Computed values

Calculations on TiAs [P63/mmc] with LAK yield a formation energy from the elements of -0.89 eV/atom.
Calculations on the (11-21) surface of Ba3 N2 O12 Si6 [P-3] with r2SCAN yield a γ_surf of 0.98 J/m^2.
With r2SCAN, we obtain for L10 PtHg a density ρ of 18.67 g/cm³, an atomization energy per atom of 3.08 eV/atom and a DOS at EF of 0.243 per eV per atom.
With r2SCAN, we obtain for Cd1 S2 Zn1 [Pna21] a magnetic moment per atom of 0.00 μB/atom.
With r²SCAN+rVV10, we obtain for BaSrGaSbO6 [F-43m] a magnetic moment per atom of 0.00 μB/atom.
Calculations on Al1 As4 In4 Sb1 [I-4] with the study of doping limits (r²SCAN, against HSE06's band edges) yield a VBM-referenced Fermi energy at the hole-doping limit of -0.36 eV and an n-type pinning energy below the CBM of -0.91 eV.
Calculations on Hf1 O3 V1 [R-3] with r2SCAN yield a bulk modulus of 172 GPa.
With r2SCAN, we obtain for Ba3 Ge1 La2 S4 [Cm] a bulk modulus of 49 GPa.
Calculations on Al2 Be2 Co4 O11 [C2/c] with PBEsol yield a density ρ of 4.97 g/cm³ and an E_hull (compound itself excluded from the hull) of 121 meV atom⁻¹.
Calculations on Na3BiO4 [P2/c] with HSE06 yield a calculated Eg^dir of 2.76 eV and a calculated band gap including spin-orbit coupling of 2.65 eV. Experiment gives Na3BiO4 (P2/c) a band gap of 2.61 eV (monoclinic, powder).
Calculations on the (0001) surface of Ta6WFe6 [R-3m] with r2SCAN yield a γ_surf of 3.00 J/m^2.
With r²SCAN+rVV10, we obtain for B1 La1 O3 [Pnma] a formation energy from the elements of -3.39 eV/atom.